Computed values

Crystal & Symmetry & Case & Theory & V/N [A^3/atom] & measured \\
\hline
In3P2As & Imm2 & - & DFT (PBE) & 27.7 & - \\
AgMo & Cmmm & -1.6% biaxial strain in the (001) plane & DFT (PBEsol) & 15.5 & - \\
ordered GeS0.25Se0.75 & P4/mmm & - & DFT (LDA) & 20.3 & - \\
SnPbSTe & Pmm2 & +1% biaxial strain in the (001) plane & DFT (r2SCAN) & 31.6 & - \\
ordered RuPdGe0.5Si1.5 & Pm & - & DFT (PBE) & 14.7 & - \\
SnHfSr2O6 & C2/m & - & optB88-vdW & 13.9 & - \\
SrCuSb & P63/mmc & - & PET-MAD-S 1.6 (machine-learned potential) & 26.1 & - \\
SiIn & I-4m2 & - & CHGNet 0.3.0 (machine-learned potential) & 21.5 & - \\
2H-GaAs & - & +2.4% biaxial strain in the (0001) plane & GFN1-xTB (tight binding) & 25.0 & unstrained GaAs (F-43m): volume 22.59 Å³/atom (diffraction) \\
WPt & Pmma & - & SevenNet-l3i5 (machine-learned potential) & 15.6 & - \\
Sc2Ti2O7 & C2/m & +1.5% uniaxial strain along [100] & MACE-MPA-0 (machine-learned potential) & 13.6 & - \\
MoNbCSi & R3m & - & DFT (PBEsol) & 13.4 & - \\
orthorhombic Ni3Ta & - & -1.2% uniaxial strain along [010] & PET-OMat-S (machine-learned potential) & 12.2 & unstrained Ni3Ta (Pmmn): volume 12.22 Å³/atom (diffraction) \\
ordered PtS0.5Se1.5 & P3m1 & - & rev-vdW-DF2 & 20.7 & - \\
ordered ZnS0.5Se0.25Te0.25 & Pmm2 & -3% biaxial strain in the (010) plane & MACE-MPA-0 (machine-learned potential) & 22.5 & - \\
ordered In0.5Ga0.5Se & P4/mmm & - & PET-OMAD-S (machine-learned potential) & 22.5 & - \\
MgSiSb2 & Pna21 & - & PET-OMAD-S (machine-learned potential) & 29.9 & - \\
simple cubic As & - & - & r²SCAN+rVV10 & 19.7 & As (R-3m): volume 21.53 Å³/atom (diffraction) \\
ordered In0.25Ga0.75P0.5As0.5 & Pmm2 & -0.5% biaxial strain in the (001) plane & DFT (PBEsol) & 22.5 & - \\
ordered Ba0.5Sr0.5TiO3 & P4mm & -1.6% biaxial strain in the (001) plane & DFT (r2SCAN) & 12.3 & - \\
3R-WS2 & - & - & PBE+D3(BJ) & 17.4 & volume 17.74 Å³/atom (diffraction) \\
Ga3N2As & I-4m2 & - & revPBE & 15.7 & - \\
CdPbTe2 & P3m1 & - & RPBE & 44.0 & - \\
Te & Pm-3m & - & r²SCAN+D3(BJ) & 31.5 & Te (P3121): volume 34.00 Å³/atom (diffraction) \\
ordered Mg0.25Zn0.75O & P3m1 & - & AM05 & 11.9 & - \\
PbSi3C2Ge2 & P3m1 & - & rVV10 & 17.2 & - \\
Ru2CoNiSi8 & Cm & - & DFT (PBEsol) & 13.6 & - \\
MnP-type NiSi & Pnma & +1.2% uniaxial strain along [001] & DFT (PBE) & 12.3 & unstrained NiSi (Pnma): volume 12.09 Å³/atom (diffraction) \\
ordered Si0.5Ge0.5 & R-3m & - & GFN1-xTB (tight binding) & 23.0 & - \\
Bi2MnSe4 & C2/m & -1.5% biaxial strain in the (001) plane & DFT (PBEsol) & 25.1 & - \\
VSn3S8 & P2/m & -1.6% uniaxial strain along [010] & PBE+D3(BJ) & 20.9 & - \\
InCuSe2 & R3m & -0.75% biaxial strain in the (10-10) plane & MACE-MPA-0 (machine-learned potential) & 25.0 & unstrained InCuSe2 (I-42d): volume 24.24 Å³/atom (diffraction) \\